Simulation summary

Within r2SCAN+rVV10, SnHf2O6 in P21/c is found to have an energy above the lowest-energy combination of other phases of 31 meV/atom and an atomization energy per atom of 6.97 eV atom⁻¹.
Within r2SCAN, Ga4Ba2Ge13 in Fd-3m (spin-unpolarized) is found to have a heat of formation of -0.25 eV atom⁻¹.
Within r2SCAN+rVV10, TiNi3Te5 in P21/m is found to have an atomic volume of 23.0 A^3/atom.
Sc2SrO4 in P21/m was studied in r2SCAN, where its heat of formation equals -3.62 eV atom⁻¹.
Within diffusion Monte Carlo on cohesion (with LDA's fixed nodes, against r2SCAN), SrCl2 in P42/mnm is found to have a DMC correction to E_coh of 0.01 eV atom⁻¹.
Mg3TeO6 in R-3 was studied in diffusion Monte Carlo on cohesion (with LDA's fixed nodes), where its atomisation energy per atom calculated with diffusion QMC equals 4.59 eV atom⁻¹.
Sn2Ru4FeMn in P4/mmm was studied in r2SCAN, where its atomic volume equals 14.9 A^3/atom.
Mg3MoN4 in P-6m2 was studied in r2SCAN, where its magnetic moment per atom equals 0.00 μ_B/atom.
Within r2SCAN, spinel Ti3N4 is found to have a calculated direct band gap of 0.66 eV.
Within r2SCAN, Al2K24Si2Sb6P6Te in P-3 is found to have an incompressibility of 13 GPa.
V2O5 in P21/m (no spin) was studied in r2SCAN+rVV10, where its incompressibility equals 53 GPa. Experimentally, V2O5 (Pmmn) has a bulk modulus of 50 GPa.
VMgO2 in P2/c was studied in r2SCAN, where its incompressibility equals 177 GPa.
Within r2SCAN, CuBa4N3 in P2/m is found to have an atomic volume of 27.3 A^3/atom.
Within r2SCAN, Y3B2 in Pmmm is found to have an atomic volume of 20.7 A^3/atom.
Within r2SCAN, InZrN in P-4m2 is found to have an atomic volume of 17.1 A^3/atom.
V6InSb in Pm-3 was studied in r2SCAN, where its incompressibility equals 114 GPa.
G-phase Al12Mn was studied in r2SCAN, where its maximum atomic magnetic moment μ_max equals 2.09 μB, its saturation magnetisation μ_0M_s equals 0.00 T, its magnitude of the spin polarisation P at the Fermi energy equals 0.00 % and its energy of the lowest non-ferromagnetic order relative to the ferromagnetic state equals -97 meV per magnetic atom.
Within r2SCAN, GaAu2Si2 in P-3m1 is found to have an atomic volume of 21.0 A^3/atom.
Within HSE06, IrNa2SiO6 in P21/c is found to have a magnetic moment per atom of 0.00 μ_B/atom.
Within r2SCAN, WTi2CoN5 in Cmc21 is found to have a heat of formation of -0.92 eV atom⁻¹.
Al3RuCr in P4mm was studied in r2SCAN, where its density equals 5.53 g/cm³, its energy above the lowest-energy combination of other phases equals 55 meV/atom, its atomization energy per atom equals 4.61 eV atom⁻¹ and its N(E_F) equals 0.23 per eV per atom.
RuTi2InO5 in P21/c was studied in r2SCAN+U, where its magnetic moment per atom equals 0.00 μ_B/atom.
Within r2SCAN, BaIr5B3 in P-6m2 is found to have a heat of formation of -0.31 eV atom⁻¹.
TcMnO3 in R3c was studied in r2SCAN, where its maximum atomic magnetic moment μ_max equals 4.00 μB, its saturation magnetisation μ_0M_s equals 0.00 T and its energy of the lowest non-ferromagnetic order relative to the ferromagnetic state equals -202 meV per magnetic atom.
Within r2SCAN, Li2O in Fm-3m is found to have an atomic volume of 8.0 A^3/atom. In experiments on it, the volume is 8.19 Å³/atom (diffraction).
Within r2SCAN, CoLi2N in Immm is found to have an atomic volume of 11.6 A^3/atom.
MoLaN3 in Ama2 was studied in r2SCAN, where its density equals 6.65 g/cm³, its energy above the lowest-energy combination of other phases equals 93 meV/atom and its atomization energy per atom equals 5.79 eV atom⁻¹.
BaTiS3 in Cc (gap: own, wavelength: 589, thickness: 500) was studied in r2SCAN, where its calculated absorption onset relative to the band gap equals 0.37 eV, its calculated Kane energy at the minimum direct band gap equals 0.01 eV, its refractive index at 589 nm equals 3.27 and its birefringence value (Δn) at λ = 589 nm equals 0.977. Measurements on BaTiS3 (P63/mmc) find a refractive index of 2.61 (in the basal plane, polarised FTIR with ellipsometry). Measurements on BaTiS3 (P63cm) find a size of the birefringence of 0.8 (at 4000 nm, polarised FTIR reflectance with ellipsometry).
The (110) surface of Mn4Al11 in P-1 was studied in r2SCAN, where its E_surf equals 1.51 J/m^2.
Sc3TiMnP5 in P-6m2 was studied in r2SCAN+rVV10, where its density equals 3.80 g/cm³, its energy above the lowest-energy combination of other phases equals 34 meV/atom, its atomization energy per atom equals 5.25 eV atom⁻¹ and its N(E_F) equals 0.27 per eV per atom.
CuGe2O5 in P2/m was studied in r2SCAN, where its heat of formation equals -1.54 eV atom⁻¹.
Sb4Si2Te3 in P-3m1 was studied in r2SCAN+D4, where its heat of formation equals 0.01 eV atom⁻¹.